Simulation summary

LDA gives ordered Ta0.5Nb0.5WS4 (Cmmm) a lattice constant a of 8.298 Å, a lattice constant b of 8.357 Å, a lattice constant c of 6.479 Å, a density of 6.638 g/cm³, a mean distance to the nearest neighbour of 2.365 Å and a shortest distance from W to its first shell of neighbours of 2.293 Å.
PBE+U predicts that Li2MnSbO4 (Pmn21) has a lattice constant a of 7.211 Å, a lattice constant b of 5.526 Å and a lattice constant c of 5.200 Å.
GGA-PBEsol predicts that CdIn2SnSb4 (Cm) (+1.5% biaxial strain in the (001) plane) has a lattice constant a of 15.48 Å, a lattice constant b of 4.679 Å, a lattice constant c of 7.876 Å, a density of 5.618 g/cm³, a mean distance to the nearest neighbour of 2.815 Å and a shortest distance from Cd to its first shell of neighbours of 2.783 Å.
GGA-PBEsol gives C54 TiGe2 (Fddd) a lattice constant a of 4.994 Å, a lattice constant b of 8.525 Å, a lattice constant c of 8.739 Å, a density of 6.896 g/cm³, a mean distance to the nearest neighbour of 2.611 Å and a shortest distance from Ti to its first shell of neighbours of 2.611 Å. Measurements on it find a = 8.618, b = 5.037, c = 8.796 Å (powder XRD, on the paper's own axes) and a density of 6.69 g/cm³ (TiSi2 type, X-ray).